Calculated properties

vdW-DF3-opt2 predicts that chalcopyrite cadmium silicon diphosphide has a compressional wave velocity v_p of 5.76 km s⁻¹, a shear wave velocity of 3.14 km s⁻¹ and a characteristic Debye temperature Θ of 373 K. Measurements on it find a Debye temperature of 282 K (chalcopyrite).

BLYP predicts that Ti2CS (space group P6_3/mmc) has a compressional wave velocity v_p of 8.46 km s⁻¹, a shear wave velocity of 5.15 km s⁻¹ and a characteristic Debye temperature Θ of 718 K. When it is measured, the longitudinal speed of sound is 8.2 km/s (polycrystal), the transverse speed of sound is 5.2 km/s (hexagonal 211 MAX phase, ceramic, 300 K, ultrasonic echo-pulse) and the Debye temperature is 765 K (hexagonal 211 MAX phase, ceramic, calorimetric, specific heat).

r2SCAN meta-GGA predicts that Al20Ti2La (space group Fd-3m) has a compressional wave velocity v_p of 7.49 km s⁻¹, a shear wave velocity of 4.57 km s⁻¹ and a characteristic Debye temperature Θ of 582 K.

OFR2 predicts that B2 FeTi has a compressional wave velocity v_p of 7.26 km s⁻¹, a shear wave velocity of 4.07 km s⁻¹ and a characteristic Debye temperature Θ of 576 K. When it is measured, the Debye temperature is 529 K (CsCl type, Mossbauer lattice temperature from 78-295 K slope, bare Fe atom mass assumed, 57Fe Mossbauer recoil-free fraction).

vdW-DF2 predicts that orthorhombic iron disilicide has a compressional wave velocity v_p of 7.79 km s⁻¹, a shear wave velocity of 4.74 km s⁻¹ and a characteristic Debye temperature Θ of 658 K. As measured, it has a Debye temperature of 630 K (0 K, calorimetric, heat capacity).

BEEF-vdW predicts that orpiment (diarsenic trisulfide) has a compressional wave velocity v_p of 2.33 km s⁻¹, a shear wave velocity of 1.30 km s⁻¹ and a characteristic Debye temperature Θ of 113 K. As measured, As2S3 (amorphous) has a longitudinal speed of sound of 2.6 km/s (298 K), a transverse speed of sound of 1.49 km/s (290 K) and a Debye temperature of 165 K (low-temperature limit).

r²SCAN+D3 gives zinc blende aluminium arsenide a compressional wave velocity v_p of 6.08 km s⁻¹, a shear wave velocity of 3.47 km s⁻¹ and a characteristic Debye temperature Θ of 403 K. Experimentally, it has a longitudinal speed of sound of 5.7 km/s (approximate, derived from GaAs/AlAs superlattice line frequencies with elastic model, along growth axis, Raman folded acoustic phonons) and a Debye temperature of 417 K (cubic, 300 K).

DFT (PBE) predicts that cubic perovskite potassium tantalum oxide has a compressional wave velocity v_p of 7.18 km s⁻¹, a shear wave velocity of 4.24 km s⁻¹ and a characteristic Debye temperature Θ of 590 K. Measurements on it find a Debye temperature of 594 K (cubic perovskite, from elastic constants, low-temperature limit).

vdW-DF-cx gives skutterudite iridium triantimonide a compressional wave velocity v_p of 4.55 km s⁻¹, a shear wave velocity of 2.61 km s⁻¹ and a characteristic Debye temperature Θ of 294 K. In the lab, IrSb3 (Im-3) shows a longitudinal speed of sound of 4675 m/s, or 4.675 km/s (skutterudite, 298 K, ultrasonic), a transverse speed of sound of 2717 m/s (skutterudite, 298 K, ultrasonic) and a Debye temperature of 303 K (skutterudite).

rVV10 gives alpha-vanadium hemicarbide a compressional wave velocity v_p of 8.32 km s⁻¹, a shear wave velocity of 4.51 km s⁻¹ and a characteristic Debye temperature Θ of 672 K. Experiment gives VC0.5 (alloy, orthorhombic, Pbcn) a Debye temperature of 490 K (calorimetric).

DFT-LDA gives Co3Sn2S2 (space group R-3m) a compressional wave velocity v_p of 5.36 km s⁻¹, a shear wave velocity of 2.99 km s⁻¹ and a characteristic Debye temperature Θ of 405 K.

MS2 predicts that Mn5Si3-type Zr5Si3 has a compressional wave velocity v_p of 6.62 km s⁻¹, a shear wave velocity of 3.94 km s⁻¹ and a characteristic Debye temperature Θ of 485 K. Experiment gives it a Debye temperature of 434 K (calorimetric, low-temperature specific heat).

DFT (PBEsol) predicts that B1 rubidium chloride has a compressional wave velocity v_p of 3.11 km s⁻¹, a shear wave velocity of 1.71 km s⁻¹ and a characteristic Debye temperature Θ of 167 K. As measured, it has a longitudinal speed of sound of 3.068 km/s (rock salt, 300 K, Hill average of single-crystal elastic constants, resonance), a transverse speed of sound of 1.65 km/s (298 K) and a Debye temperature of 161 K (NaCl structure, 298 K, from Debye-Waller factors, X-ray/neutron diffraction or Mossbauer).

vdW-DF3-opt2 predicts that full-Heusler SnNbNi2 has a compressional wave velocity v_p of 4.98 km s⁻¹, a shear wave velocity of 2.01 km s⁻¹ and a characteristic Debye temperature Θ of 265 K. In experiments on SnNbNi2 (Fm-3m), the Debye temperature is 208 K (Heusler).

DFT (PBE) gives sodium iodide (space group Fm-3m) a compressional wave velocity v_p of 2.71 km s⁻¹, a shear wave velocity of 1.53 km s⁻¹ and a characteristic Debye temperature Θ of 155 K. As measured, it has a longitudinal speed of sound of 2.731 km/s (NaCl structure, polycrystal, derived from elastic constants and density, VRH average), a transverse speed of sound of 1.518 km/s (NaCl structure, polycrystal, derived from elastic constants and density, VRH average) and a Debye temperature of 163.2 K (calorimetric, limit at 0 K).

vdW-DF3-opt2 predicts that Sn2LiAs2 (space group R-3m) has a compressional wave velocity v_p of 3.42 km s⁻¹, a shear wave velocity of 1.91 km s⁻¹ and a characteristic Debye temperature Θ of 215 K.